## forsterite (Mg2SiO4) [Pnma, #62], Na at the Mg position (NaMg)
r2SCAN, against HSE06's band edges results
energy of the defect's acceptor level (E_VBM = 0): 1.76 eV
depth ΔE of the deepest defect level from the closer of Ec and Ev: 1.76 eV

## YAl3N4 [Cm]
G0W0 with spin-orbit coupling results
computed band gap: 4.10 eV

## Eu7Er8NbTe16 [R-3m, #166]
r2SCAN+rVV10 results
modulus of elasticity in shear: 32 GPa
modulus of elasticity: 80 GPa

## GaCrO3 [P21/m]
r2SCAN+U+rVV10 results
total magnetic moment per atom: 0.00 μ_B/atom

## BaPtSn3 [I4mm, #107]
r2SCAN+rVV10 results
modulus of elasticity in shear: 33 GPa
modulus of elasticity: 87 GPa

## chalcopyrite-type ZnGeP2, Bi at the Ge position (BiGe)
the study of a defect (r2SCAN, along one configuration coordinate) results
defect luminescence FWHM at 300 K: 0.24 eV
defect electron-phonon coupling strength (Huang-Rhys S): 4.6

## CdAu2GeTeSe3 (001) surface [Cm, #8]
r2SCAN+rVV10 results
specific surface energy: 0.30 J m-2

## MnNi5 [Cmmm]
DFT-r2SCAN results
ρ: 8.80 g cm⁻³
ΔE vs. competing phases: 7 meV per atom
cohesion energy: 4.54 eV per atom
DOS at EF: 0.63 per eV per atom

## Ca3GeSi2O9 [C2/c, #15]
a hybrid's calculation of manganese's light (HSE06 ΔSCF on r2SCAN+U's structure, scaled to measurement) results
luminescence energy of divalent manganese: 2.095 eV

## ZnMoO4 [P2/c, #13]
an optimally tuned hybrid (PBE-based) results
tuned short-range Hartree–Fock exchange fraction: 19.8 %
second central moment of the Wannier function used in the tuning procedure: 1.14 Å²

## ThCu2Ge2 (112) surface [I4/mmm, #139]
DFT-r2SCAN results
work function Φ: 4.32 eV

## Al16Si8Se7S [I-4, #82]
r2SCANh results
computed band-gap energy (incl. SOC): 1.87 eV
ρ: 2.79 g cm⁻³
ΔE vs. competing phases: 71 meV per atom

## BiO(NO3) [Aem2]
the RPA on parting layers (on PBEsol's orbitals, with r2SCAN+D4's spacing and relaxation) results
E_exf (RPA): 13.8 meV/Å²

## Ca2BeN2 [I4/mmm, #139]
DD-RSH-CAM results
computed DD-RSH-CAM minimum direct gap minus fundamental gap: 0.08 eV

## Bi4Te3Se3 [R3m]
r2SCAN with spin-orbit coupling results
overall single-axis fraction of the CBM spin texture (r2SCAN): 50 %
valence-band-edge valley splitting calculated with r²SCAN: 0.000 meV

## CuBeGaSe3 [Cm], (010) surface
DFT-r2SCAN results
remark: on (010), nearest to Ga and Se
energy barrier for dissociating gaseous H2 on the surface (r²SCAN): 0.692 eV
r2SCAN energy of H2 fragments coadsorbed on neighboring sites: 0.22 eV
TS energy for H2 bond scission calculated with the r2SCAN meta-GGA: 0.69 eV

## Ni2Pt7 [P-31m, #162], neutral Ni monovacancy (VNi), Ni-rich chemical potentials
DFT-r2SCAN results
formation enthalpy: 1.01 eV

## MnCr2O4 [Fd-3m, #227]
r2SCAN+U results
modulus of elasticity in shear: 71 GPa
modulus of elasticity: 189 GPa

## kesterite AgCuZnSnSe4
DFT-HSE06 results
computed band gap: 0.78 eV
observed: AgCuZnSnSe4 (alloy, I-4): band gap = 1.12 eV (film)

## Zr6PtSb2 (20-21) surface [P-62m, #189]
DFT-r2SCAN results
specific surface energy: 1.71 J m-2

## Y16Mo15O48Te [P-1, #2]
r2SCAN+U results
modulus of elasticity in shear: 65 GPa
modulus of elasticity: 174 GPa

## anatase TiO2, Br interstitial (Br_{i})
r2SCAN, against HSE06's band edges results
donor ionization energy: 1.14 eV
energy of the defect's acceptor level (E_VBM = 0): 2.50 eV
depth ΔE of the deepest defect level from the closer of Ec and Ev: 1.52 eV

## ordered Ga0.5Al0.5Sb [P-4m2, #115]
DFT-HSE06 results
computed band gap: 1.10 eV

## defect chalcopyrite CdGa2S4 (100) surface [I-4, #82]
r2SCAN+rVV10 results
remark: about 0.5 eV less on a face of like energy
CBM depth below vacuum (semi-local functional): 4.75 eV
VBM depth below vacuum (semi-local functional): 7.50 eV